With rev-vdW-DF2, we obtain for AgBaS$_{2}$ScSe (space group Cmcm) (remark: without LO-TO splitting) a highest zone-center phonon frequency of 300 cm⁻¹.
In experiments on unstrained SiO2 (rutile (stishovite), P42/mnm), the highest zone-centre phonon is 967 cm⁻¹ (Raman scattering). Calculations on β-cristobalite SiO2 (space group I-42d) (+1.5% shear strain between [110] and [001]) with non-SCC DFTB (tight binding) (remark: without LO-TO splitting) yield a highest zone-center phonon frequency of 1173 cm⁻¹.
Calculations on O$_{6}$SrW$_{2}$ (space group C2/m) (-1.5% biaxial (001) strain at constant perpendicular cell length) with GGA-PBEsol (remark: without LO-TO splitting) yield a highest zone-center phonon frequency of 777 cm⁻¹.
With HSE, we obtain for Au$_{2}$Cu$_{3}$Sn (space group C2/m) ((010) biaxial strain, ε = -3%) (remark: without LO-TO splitting) a highest zone-center phonon frequency of 178 cm⁻¹.